Compound & Space group & Method & Result & expt. \\
\hline
GdRh$_{2}$ & Fd-3m, no. 227 & vdW-DF3-opt2 & Gd spin magnetic moment m$_{s}$ 6.97 μB & - \\
half-Heusler CoHfSb & - & PBE+D3 & a-axis lattice constant 6.008 Å & a = 6.04 Å \\
EuSe2 & I4/mcm & PBE+D3 & volume per atom 24.8 Å³ per atom & - \\
niobium(V) bromide & P-1, no. 2 & r2SCAN-L & a-axis lattice constant 6.681 Å; lattice parameter b 7.258 Å; unit-cell parameter c 9.808 Å; α 109.21 degrees; lattice parameter β 90.91 degrees; lattice angle γ 116.21 degrees & - \\
AlB2-type titanium diboride & P6/mmm, no. 191 & PBE+D3 & compression modulus 269 GPa & bulk modulus 246 GPa (ceramic, average over several tests, plate impact tests) \\
bixbyite yttrium(III) oxide & - & vdW-DF3-opt2 & a-axis lattice constant 10.595 Å & a = 10.6 Å (bixbyite, phase in directionally solidified NiO-Y2O3 eutectic, X-ray diffraction) \\
Ba2NiWO6 & Fm-3m & BLYP & Ni spin magnetic moment m$_{s}$ 1.56 μB & ordered moment 2.3 μB (perovskite, for Ni, neutron diffraction) \\
orthorhombic BWO & Pca2$_{1}$, no. 29 & optB88-vdW & formation energy from the elements -1.93 eV per atom & formation enthalpy -1441 kJ/mol, or -1.659 eV/atom (oxide-melt solution calorimetry) \\
columbite manganese(II) niobate & - & PBE & Mn spin magnetic moment m$_{s}$ 4.00 μB & - \\
α-silver gallate & R-3m, no. 166 & r2SCAN0 & a-axis lattice constant 2.968 Å; unit-cell parameter c 18.495 Å & a = 2.989, c = 18.523 Å (3-layer polytype, powder XRD) \\
rhombohedral Sb2Te3 & R-3m & r2SCAN & frequency of the highest optical mode at Γ with LO–TO splitting 172 cm^-1 & - \\
zirconium orthosilicate & I4$_{1}$/amd, no. 141 & vdW-DF3-opt2 & compression modulus 218 GPa & bulk modulus 227 GPa (zircon, single crystal, linear P-V fit, static compression XRD) \\
AgGeYb & P-62m, no. 189 & rVV10 & elastic modulus C$_{33}$ 89.2 GPa; elastic modulus C$_{44}$ 44.7 GPa; elastic modulus C$_{66}$ 26.5 GPa & C33 39.7 GPa (hexagonal, single crystal, 4.2 K, zero field, ultrasonic phase comparison), C44 34.4 GPa (hexagonal, single crystal, 4.2 K, zero field, ultrasonic phase comparison), C66 25 GPa (ZrNiAl type, single crystal, 4.2 K, ultrasonic phase comparison) \\
B$_{10}$Ba$_{2}$O$_{17}$ & P-1, no. 2 & vdW-DF-cx & formation energy from the elements -2.66 eV per atom & - \\
AgAlTe2 & I-42d & optB86b-vdW & volume per atom 30.7 Å³ per atom & volume 29.31 Å³/atom (diffraction) \\
magnesium thioindate & Imma, no. 74 & PBEsol & compression modulus 72 GPa & - \\